At the r2SCAN meta-GGA level, lithium monoboride (LiB) (P63/mmc) (remark: the lattice has imaginary phonons at 295 K in one or more functionals) shows a lattice constant a of 4.023 Å and a lattice constant c of 3.100 Å.

At the r2SCAN+rVV10 level, layered hexagonal (held flat) AlN with Sc on 27.1% of the cation sites (clamped to the wurtzite phase's (0001) plane at 0% biaxial strain, one quasi-random Al35Sc13N48 cell) (remark: not checked against measurements) shows a lattice constant a of 3.229 Å and a lattice constant c of 4.469 Å.

At the r2SCAN meta-GGA level, rock salt AlN with In on 25% of the cation sites (stress-free, one quasi-random Al36In12N48 cell) (remark: not checked against measurements) shows a lattice constant a of 4.228 Å.

At the GGA-PBEsol level, Ca and Hf co-doped wurtzite AlN (16.7% and 16.7% of cation sites, respectively) ((0001) film, equibiaxial strain -1%, one SQS realization, cell contents Al32Ca8Hf8N48) (remark: not checked against measurements) shows a lattice constant a of 3.270 Å and a lattice constant c of 5.190 Å.

According to r2SCAN+rVV10, Mg and Si co-doped wurtzite AlN (8.33% and 8.33% of cation sites, respectively) ((0001) film, equibiaxial strain -2%, one SQS realization, cell contents Al40Mg4Si4N48) (remark: not checked against measurements) has a lattice constant a of 3.047 Å and a lattice constant c of 5.039 Å.

According to DFT-LDA, zinc blende ZnO with Ca on 25% of the cation sites (stress-free, one quasi-random Zn36Ca12O48 cell) (remark: not checked against measurements) has a lattice constant a of 4.628 Å.

According to GGA-PBEsol, wurtzite Ga0.75Sc0.25N with La on 2.08% of the cation sites (stress-free, one quasi-random Ga35Sc12LaN48 cell) (remark: not checked against measurements) has a lattice constant a of 3.284 Å and a lattice constant c of 5.216 Å.

According to r2SCAN+rVV10, Ga/Cl co-substituted anatase TiO2 with 2 Ga on the Ti sublattice and 2 Cl on the O sublattice per 8 f.u. (lowest in energy of the arrangements tried, cell shape and volume relaxed, space group P21, parent anatase cell axes with a ≤ b) (remark: not checked against measurements; the anatase cell is probably only metastable) has a lattice constant a of 3.810 Å, a lattice constant b of 3.810 Å, a lattice constant c of 10.504 Å, a volume per formula unit of 37.99 Å³ and a largest deviation of a cell angle from 90° of 3.3 degrees.

At the r2SCAN+rVV10 level, Li and Si co-doped wurtzite AlN (2.08% and 4.17% of cation sites, respectively) (no applied stress, one SQS realization with cell contents Al45Si2LiN48) (remark: not checked against measurements) shows a lattice constant a of 3.100 Å and a lattice constant c of 4.964 Å.

At the GGA-PBEsol level, Lu-substituted Al0.83Sc0.17N in the layered hexagonal phase, kept flat, with Lu at 2.08% cation-site occupancy (no applied stress, one SQS realization with cell contents Al39Sc8LuN48) (remark: not checked against measurements) shows a lattice constant a of 3.383 Å and a lattice constant c of 4.222 Å.

According to r2SCAN meta-GGA, B2 LuIr (Pm-3m) has a lattice constant a of 3.335 Å. In experiments on LuIr (Pm-3m), a = 3.33 Å (diffraction).

At the r2SCAN+rVV10 level, polar orthorhombic (Pca21) Hf0.5Zr0.5O2 with Cr on 6.25% of the cation sites and compensating vacancies on 1.56% of the O sites (stress-free, one quasi-random Hf15Zr15Cr2O63 cell) (remark: not checked against measurements) shows a lattice constant a of 5.242 Å, a lattice constant b of 5.030 Å and a lattice constant c of 5.048 Å.